DFT results

Experimentally, WB (I41/amd) has a volume of 10.27 Å³/atom (diffraction). MoB-type WB was studied in MS2, where its cell volume per atom equals 10.2 A^3/atom.
Within LC-ωPBE, ferberite (FeWO4) (space group P2/c) (on the r2SCAN+U structure) is found to have a calculated Eg^dir of 7.97 eV.
Experiment gives Ba5Nb4O15 (P-3m1) a volume of 14.28 Å³/atom (298 K, diffraction). Ba5Nb4O15 (space group P-3m1) was studied in RPBE, where its cell volume per atom equals 15.2 A^3/atom.
In experiments on TlBr (Pm-3m), the band gap is 2.68 eV. Within B3LYP, CsCl-type TlBr (space group Pm-3m, #221) (on the r2SCAN+rVV10 structure) is found to have a calculated bandgap energy of 2.97 eV.
In experiments on NiSe2 (Pa-3), the volume is 17.65 Å³/atom (diffraction). penroseite (NiSe2) was studied in r2SCAN+rVV10, where its cell volume per atom equals 17.9 A^3/atom.
Within revPBE, tetragonal In5CoCe (space group P4/mmm, #123) is found to have a magnetization M of 0.12 Bohr magnetons per atom.
Experimentally, LiBr (Fm-3m) has a refractive index of 1.778 (cubic, single crystal, at 1000 nm, 298 K). Within HSE06+D3, NaCl-type LiBr (remark: of the electrons alone, at long wavelengths) is found to have a RI of 1.84 and a birefringence Δn of 0.000.
In the lab, PtS (P42/mmc) shows a volume of 18.36 Å³/atom (diffraction). cooperite (PtS) was studied in AM05, where its cell volume per atom equals 18.3 A^3/atom.
beta-CrK2O4 was studied in r2SCAN+D3 (remark: without LO-TO splitting), where its maximum zone-center phonon frequency (no LO-TO splitting) equals 982 cm-1.
Within LDA, tetragonal HoPO4 (space group I4_1/amd, #141) is found to have a highest Γ-point phonon frequency including LO-TO splitting of 1191 cm-1.
In experiments on Cu2Sb (P4/nmm), the volume is 16.28 Å³/atom (diffraction). cuprostibite (Cu2Sb) was studied in r2SCAN, where its cell volume per atom equals 16.1 A^3/atom.
Within MS2, rhombohedral TiF3 (space group R-3c, #167) is found to have a Ti spin magnetic moment ms of 0.71 μB.
CaTiSiO5 (space group C2/c) was studied in revTPSS, where its a equals 6.595 Å, its cell parameter along the b axis equals 8.726 Å, its c-axis length equals 7.066 Å and its unit-cell angle β equals 113.82 deg.
Measurements on KBO2 (R-3c) find a = 12.79, c = 7.33 Å. Within r2SCAN+D3, rhombohedral KBO2 (space group R-3c, #167) is found to have an a of 12.723 Å and a c-axis length of 7.108 Å.
When Gd5Si3 (P63/mcm) is measured, a = 8.51, c = 6.39 Å (Mn5Si3 type). Within AM05, hexagonal Gd5Si3 (space group P6_3/mcm, #193) is found to have an a of 8.481 Å and a c-axis length of 6.297 Å.
In the lab, Na (Im-3m) shows a = 4.23 Å (bcc, near the 23 K martensitic transition). Within LAK, cubic Na (space group Im-3m, #229) is found to have an a of 4.199 Å.